Simulation summary

* intermetallic RuCo₂Al₃ (P4/mmm): DFT (r2SCAN) volume 12.0 Å³ per atom
* indium selenide (In₃Se₄) (Fd3̄m): rMS-RPBEl volume 28.5 Å³ per atom
* platinum tin sulfide (PtSnS) (Pca2₁): DFT (r2SCAN) volume 19.5 Å³ per atom
* CuGa₂PSeS (C222₁): hybrid DFT (HSE06) volume 20.5 Å³ per atom
* Li₄OBr₂ (I4/mmm): hybrid DFT (HSE06) volume 15.0 Å³ per atom
* CsSr2BiO5 (Immm): vdW-DF3-opt1 volume 17.5 Å³ per atom
* HfPtS₃Se (Pm): r2SCAN+D3(BJ) volume 21.3 Å³ per atom
* Ta7VCr2Mn2 (I4mm): PET-OMat-S (machine-learned potential) volume 15.5 Å³ per atom
* silver tellurite (Ag₂TeO₃) (P2₁/c): MACE-MPA-0+D3(BJ) (machine-learned potential) volume 15.0 Å³ per atom [observed: volume = 15.13 Å³/atom (diffraction)]
* TaNi3 (R-3m): EAM (force field) volume 11.9 Å³ per atom [observed: TaNi3 (Pmmn): volume = 12.22 Å³/atom (diffraction)]
* intermetallic ZrFeNi₃Pd (R3m): EAM (force field) volume 13.3 Å³ per atom
* intermetallic SrPd₃Cu₂ (P6/mmm): DFT-PBEsol volume 17.0 Å³ per atom
* nickel tantalum sulfide (NiTa₂S₆) (C2/m): r2SCAN+D3(BJ) volume 18.9 Å³ per atom
* InGa₃AsSb₃ (R3m): DFT (r2SCAN) volume 28.9 Å³ per atom
* Sc₂Mn₂CSi₂ (I4/mmm): DFT (r2SCAN) volume 15.4 Å³ per atom
* cadmium tin sulfide (Cd₄SnS₅) (I4/mmm): DFT-PBEsol volume 20.4 Å³ per atom
* intermetallic Tl₃CdBi (P2₁/m): hybrid DFT (HSE06) volume 29.6 Å³ per atom
* AgInSn2 (P4/mmm): MACE-MPA-0 (machine-learned potential) volume 25.3 Å³ per atom
* BaAs₂F₈ (C2/m): r2SCAN+D3(BJ) volume 14.6 Å³ per atom
* BaZn2Al (R-3m): SevenNet-l3i5 (machine-learned potential) volume 26.0 Å³ per atom
* strontium cadmium bismuth antimonide (Sr₄Cd₂Bi₃Sb) (Cm): MACE-MPA-0 (machine-learned potential) volume 34.9 Å³ per atom
* MgZn2CoF8 (P-1): DFT (r2SCAN) volume 11.4 Å³ per atom
* intermetallic Mg₃PdAu₅Zn₃ (Imm2): DFT (r2SCAN) volume 16.1 Å³ per atom
* scandium indium aluminum nitride (Sc₂InAlN₄) (P4/mmm): hybrid DFT (HSE06) volume 11.0 Å³ per atom
* tantalum silicide (Ta₇Si) (I4/mmm): PET-OMat-S (machine-learned potential) volume 17.7 Å³ per atom
* Ta2Ni3Rh (Amm2): HISS volume 13.4 Å³ per atom
* Mg3Cu2In2 (P2/m): PET-OMat-S (machine-learned potential) volume 19.7 Å³ per atom
* Mg₃ZnCd₂S₄Se₂ (P1): hybrid DFT (HSE06) volume 24.1 Å³ per atom
* CdC₂N₂S₂ (C2/c): PET-MAD-S 1.6 (machine-learned potential) volume 19.1 Å³ per atom
* hafnium titanium nickel germanide (HfTiNi₂Ge₂) (Cm): DFT (r2SCAN) volume 15.6 Å³ per atom
* Cs2AgAuF6 (I4/mmm): SevenNet-l3i5+D3(BJ) (machine-learned potential) volume 19.7 Å³ per atom
* intermetallic Ni₃AuInBi (P3m1): SevenNet-0 (machine-learned potential) volume 16.1 Å³ per atom